DFT results

Rb3NiO3 [C2/m] | r2SCAN+U | largest sphere-integrated spin magnetic moment 1.84 μ_B
FeBe12 [I4/mmm] | r²SCAN | largest sphere-integrated spin magnetic moment 2.20 μ_B
strontium molybdenum oxide Sr3Mo2O7 [Immm, orthorhombic] | r2SCAN+U | largest sphere-integrated spin magnetic moment 1.01 μ_B
FeNiGaAl intermetallic [F-43m, cubic] | r²SCAN | largest sphere-integrated spin magnetic moment 1.86 μ_B
PuO(PO4) [Pnma] | r2SCAN+U | largest sphere-integrated spin magnetic moment 2.72 μ_B | energy of the most stable non-altermagnetic spin configuration with respect to the most stable altermagnetic one -1.1 meV per magnetic atom
zinc manganese hafnium sulfide ZnMnHfS4 [Imma, orthorhombic] | r²SCAN | largest sphere-integrated spin magnetic moment 4.28 μ_B | energy of the most stable non-altermagnetic spin configuration with respect to the most stable altermagnetic one -11 meV per magnetic atom
heterosite iron(III) phosphate | r2SCAN+U | largest sphere-integrated spin magnetic moment 3.97 μ_B | average spin splitting within 1 eV below the valence band maximum 0.021 eV | splitting between spin-up and spin-down bands averaged over the bottom 1 eV of empty states 0.003 eV | energy of the most stable non-altermagnetic spin configuration with respect to the most stable altermagnetic one 6.7 meV per magnetic atom; vs observed: ordered moment = 4.15 μB (for Fe, at 2 K, by neutron diffraction, on a powder)
MgZr2Cu3 intermetallic [P-3m1, trigonal] | r²SCAN | largest sphere-integrated spin magnetic moment 0.42 μ_B
magnesium manganese boride MgMnB4 [P6/mmm, hexagonal] | r²SCAN | largest sphere-integrated spin magnetic moment 3.12 μ_B
chromium vanadium sulfide CrVS3 [R-3, rhombohedral] | r²SCAN | largest sphere-integrated spin magnetic moment 2.67 μ_B
FeSnF4 [P21/c] | r2SCAN+U | largest sphere-integrated spin magnetic moment 3.44 μ_B | average spin splitting within 1 eV below the valence band maximum 0.024 eV | splitting between spin-up and spin-down bands averaged over the bottom 1 eV of empty states 0.023 eV | energy of the most stable non-altermagnetic spin configuration with respect to the most stable altermagnetic one 0.0 meV per magnetic atom
NbFe4Al3 intermetallic [P4/mmm, tetragonal] | r²SCAN | largest sphere-integrated spin magnetic moment 2.00 μ_B | energy of the most stable non-altermagnetic spin configuration with respect to the most stable altermagnetic one -34 meV per magnetic atom
barium ruthenium nitride Ba8Ru3N8 [C2/m, monoclinic] | r²SCAN | largest sphere-integrated spin magnetic moment 0.55 μ_B
Mn4SiO4(TeO3)Cl2 [P21/m] | r2SCAN+U+rVV10 | largest sphere-integrated spin magnetic moment 4.24 μ_B | energy of the most stable non-altermagnetic spin configuration with respect to the most stable altermagnetic one -2.4 meV per magnetic atom
CuP2O6 (copper(II) metaphosphate) [C2/c, monoclinic] | r2SCAN+U | largest sphere-integrated spin magnetic moment 0.80 μ_B
NbV2Sn [P4/mmm] | r²SCAN | largest sphere-integrated spin magnetic moment 1.50 μ_B | energy of the most stable non-altermagnetic spin configuration with respect to the most stable altermagnetic one -56 meV per magnetic atom